Simulation summary

Compound & Symmetry & System & Theory & Remark & Result & measured \\
\hline
columbite titanium dioxide & - & +1.8% shear strain between [001] and [100] & PBEsol & without LO-TO splitting & highest-frequency Γ mode without LO–TO splitting 806 cm^-1 & unstrained TiO2 (rutile, P42/mnm): highest zone-centre phonon = 826 cm⁻¹ (single crystal, B2g mode) \\
La2AgSn3 & Cm & - & r2SCAN+SOC & - & electronic DOS in a window of about ±0.2 eV centered on the Fermi energy 0.539 states/eV per atom & - \\
BaZnBiF & P4/nmm, no. 129 & - & PBEsol & without LO-TO splitting & highest-frequency Γ mode without LO–TO splitting 220 cm^-1 & - \\
ScVN2 & R-3m, no. 166 & on the lattice of ScTiN2 & vdW-DF-cx & - & electronic DOS in a window of about ±0.2 eV centered on the Fermi energy 0.508 states/eV per atom; mean magnitude of the group velocity on the Fermi surface 3.160 10⁵ m/s & - \\
scheelite-type calcium molybdate & - & -0.5% biaxial strain in the (110) plane & r²SCAN & - & mean atomic volume 12.9 A^3/atom & unstrained CaMoO4 (I41/a): volume = 12.98 Å³/atom (diffraction) \\
Fe2Co & P-3m1 & - & PBEsol & - & lattice constant a 3.966 Å; lattice parameter c 4.852 Å; theoretical density 8.575 g cm⁻³; average nearest-neighbor distance 2.424 Å & - \\
SrMg2Bi2 & P-3m1, no. 164 & - & r²SCAN & - & arithmetic mean of the Voigt and Reuss shear moduli 25.90 GPa; Young's modulus E in the Hill approximation 63.06 GPa; C11 74.07 GPa; C12 22.20 GPa; C13 19.14 GPa & - \\
La6Sb3Se2S & C2/m & +3% uniaxial strain along [010] & r2SCAN+SOC & - & mean atomic volume 32.4 A^3/atom & - \\
barium metatantalate & P-31m, no. 162 & +3% biaxial strain in the (11-20) plane & r²SCAN & - & relative change in the (11-20) interplanar spacing -2.412 % & - \\
Ga2O3 & Pnma & - & r²SCAN & - & average nearest-neighbor distance 1.865 Å; lattice constant a 5.555 Å; lattice constant b 2.914 Å; d_avg (Ga site to first-shell neighbours) 2.323 Å & - \\
Hf2TiSe6 & R-3 & - & r2SCAN+D3(BJ) & - & lattice constant a 6.386 Å; lattice parameter c 18.44 Å; theoretical density 6.722 g cm⁻³; average nearest-neighbor distance 2.595 Å; average distance between Se and its 3 nearest neighbours 2.629 Å & - \\
B8 aluminum arsenide & - & +2% uniaxial strain along [0001] & HSE06 & - & calculated band gap 0.00 eV & unstrained AlAs (zinc blende, F-43m): band gap = 2.15 eV (300 K, indirect) \\